Simulation summary

## TaS2 (R-3m), +4.5% shear strain between [11-20] and [1-100]
r²SCAN+D3(BJ) results
remark: without LO-TO splitting
top optical phonon: 382 cm⁻¹
expt.: unstrained TaS2 (2H, P63/mmc): highest zone-centre phonon 400 cm⁻¹ (Raman spectroscopy)

## MoSi (P213)
DFT (PBEsol) results
resistivity at 300 K: 77 μΩ cm